DFT results

CrZrCN (space group Cm, #8)
functional: DFT (PBEsol)
crystal density: 6.782 g cm⁻³
average nearest-neighbor distance ⟨d_NN⟩: 2.136 Å
a-axis length: 5.372 Å
b: 3.156 Å
c-axis lattice parameter: 5.218 Å
angle β between the conventional lattice vectors a and c: 110.5 °

rhombohedral Bi (space group R-3m)
functional: DFT (LDA)
cell volume per atom: 33.4 Å3/atom
experiment: volume 35.38 Å³/atom (diffraction)

RuCoNiSi6 (space group P3m1), -1.5% biaxial strain in the (0001) plane
functional: DFT (LDA)
remark: doubtful
E_strain: 5.299 meV per atom
half-trace of the in-plane stress tensor (compression negative): -2.527 GPa

Th2GaH4 (space group I4/mcm)
functional: DFT (PBEsol)
incompressibility: 108 GPa